Calculations on Cd1 F6 Sn1 (Fm-3m, cubic) with r2SCAN0 yield a calculated bandgap of 7.3 eV. Calculations on CaMgSeS (Amm2) with TM yield a calculated bandgap of 2.8 eV. Calculations on BiSeBr (P63mc) (+0.75% biaxial strain in the (0001) plane) with HSE06+D3 yield a calculated bandgap of 1.9 eV. In the lab, unstrained BiSeBr (Pnma) shows an optical gap of 1.54 eV (light polarised E perpendicular to c). With HSE06, we obtain for As1 Ba2 O6 Ta1 (Fm-3m, cubic) a calculated bandgap of 3.3 eV. Calculations on Hg1 W3 (Pm-3n, cubic) (at the lattice parameters of Ta3Hg) with HISS yield a calculated bandgap of 0.0 eV. With HISS, we obtain for Ni1 Ta1 Zn1 (P63/mmc, hexagonal) a calculated bandgap of 0.0 eV. With HSE06, we obtain for InTiPt6 (P4/mmm) a calculated bandgap of 0.0 eV. Calculations on Ga2 Mg1 N4 Sn1 (I-42m, tetragonal) with r2SCAN+D3(BJ)-ATM yield a calculated bandgap of 1.7 eV. With mTASK, we obtain for Al2 Au1 I1 S3 (Cm, monoclinic) a calculated bandgap of 2.6 eV. With HSE06, we obtain for Sr2AgAuPd2Si4 (C222) a calculated bandgap of 0.0 eV. Calculations on Sr2In2O5 (I-42m) (on the lattice of Ba2In2O5) with HSE06 yield a calculated bandgap of 2.8 eV. Calculations on ordered CsCuTe0.75Se0.25 (Cm, monoclinic) (-3% uniaxial strain parallel to [100]) with r2SCAN yield a calculated bandgap of 1.8 eV. With MS-PBEl, we obtain for As1 Co3 Mg2 (R-3m, rhombohedral) a calculated bandgap of 0.0 eV. Calculations on ordered GaAs0.8P0.2 (Imm2, orthorhombic) with MS-B86bl yield a calculated bandgap of 0.8 eV. As measured, GaAs0.8P0.2 (alloy, F-43m) has a band gap of 1.62 eV (300 K). Calculations on Br1 Cl1 Cs2 F2 (I4mm, tetragonal) with HSE06 yield a calculated bandgap of 4.4 eV. With HSE06, we obtain for Ag1 Au2 I1 Se3 Te1 (Cm, monoclinic) (-1.5% uniaxial strain parallel to [001]) a calculated bandgap of 1.4 eV. Calculations on Ir1 O4 W1 (Cmmm, orthorhombic) with PBEsol yield a calculated bandgap of 0.0 eV. Calculations on Ca1 Mg1 S2 (Cmcm, orthorhombic) with TM yield a calculated bandgap of 3.0 eV. With HSE06, we obtain for ordered HgSe0.75Te0.25 (Pmm2, orthorhombic) (at the lattice parameters of Cd4Se3Te) a calculated bandgap of 0.0 eV. With HSE06+D3, we obtain for B2BrI5 (Pm) (at 2 GPa) a calculated bandgap of 3.4 eV. With HSE06, we obtain for AgInAt4 (I-4) (-0.8% biaxial strain in the (001) plane) a calculated bandgap of 2.1 eV. Calculations on As1 I1 Sr2 (R-3m, rhombohedral) (ε = +3% along [1-100], all other strain components zero) with evGW0@r2SCAN yield a calculated bandgap of 2.7 eV. With HSE06, we obtain for Ba1 Hf2 La1 O5 (P4/mmm, tetragonal) a calculated bandgap of 0.0 eV. With vdW-DF3-opt1, we obtain for ε1-Cu3Ge (Pmmn, orthorhombic) (ε = -1.5% along [001], all other strain components zero) a calculated bandgap of 0.0 eV. With HSE06, we obtain for cubic perovskite RbTaO3 a calculated bandgap of 3.3 eV. Calculations on Bi1 Ge2 Sb1 Te5 (Cm, monoclinic) with r2SCAN (remark: doubtful: the gap is so narrow that the bands may be crossed or inverted) yield a calculated bandgap of 0.0 eV. With WC, we obtain for Cd1 Cl3 Li1 (Pm-3m, cubic) a calculated bandgap of 1.7 eV. With r2SCAN+D3(BJ)-ATM, we obtain for fcc Cu (ε = +2% along [001], all other strain components zero) a calculated bandgap of 0.0 eV. Experiment gives unstrained Cu (Fm-3m) a band gap of 0 eV (a metal, no gap). Calculations on K1 S5 Tl1 (Cm, monoclinic) with r2SCAN yield a calculated bandgap of 1.6 eV. With HSE06, we obtain for Mo1 Pt2 (Immm, orthorhombic) ((100) in-plane biaxial strain of -1.6%) a calculated bandgap of 0.0 eV. With GW (G0W0 from HSE06), we obtain for As1 Ba1 Li1 (P63/mmc, hexagonal) a calculated bandgap of 1.8 eV. Calculations on As2 Be1 Cs2 K2 (R-3m, rhombohedral) with RS-DDH yield a calculated bandgap of 1.8 eV.